First-principles data

Al1 N1 Ti3 in P4/mbm, No. 127 by r2SCAN meta-GGA => shear modulus of elasticity 63 GPa, E 169 GPa
N36 Rh1 W18 Zn17 in C2/m, No. 12 by r2SCAN meta-GGA (remark: the magnetic order is undecided) => net magnetic moment μ 0.01 Bohr magnetons per atom
Ge3 Si3 V10 in Fmm2, No. 42, (011) facet by r2SCAN meta-GGA => surface formation energy 2.24 J/m^2
F2 O3 Te2 in P1̄, No. 2 by G₀W₀@r2SCAN, before the exciton => calculated fundamental gap from G0W0 without electron–hole interaction 5.34 eV
S1 Y2 in R3̄m, No. 166 by r2SCAN meta-GGA => calculated VBM–CBM gap 0.00 eV
Rb2 Se4 Te1 in C2/m, No. 12, (110) facet by r2SCAN+rVV10 => surface formation energy 0.26 J/m^2
SnGeTe2 in Pm, (110) surface by r2SCAN+rVV10 => surface formation energy 0.32 J/m^2
ZrSnO3 in R-3, interstitial Ni by the study of a defect (r2SCAN+rVV10, against HSE06's band edges) => formation energy of the defect with the Fermi level at mid-gap, under growth conditions that favour it 2.24 eV, interstitial formation energy at mid-gap (elemental reference) 1.74 eV
Ag2 Ga1 In1 Te4 in I4̄, No. 82 by HSE06 hybrid DFT => calculated minimum direct energy gap 1.13 eV; vs observed: AgGa0.5In0.5Te2 (alloy, I-42d): band gap 1.16 eV (film, 295 K, optical absorption edge)
LuAsTe in Pnma by r2SCAN meta-GGA => calculated VBM–CBM gap 0.00 eV
barium disilicide in P6/mmm, No. 191 by r2SCAN meta-GGA => elongation of the Wulff shape 1.48, ECS flatness 1, largest {hkl} Wulff area fraction 56 %, area-weighted mean surface energy from the Wulff construction 0.39 J/m^2, 5 nm particle formation energy -0.314 eV/atom, equilibrium morphology sphericity 0.91
A15 Ta₃Sb by r2SCAN+rVV10 => shear modulus of elasticity 96 GPa, E 249 GPa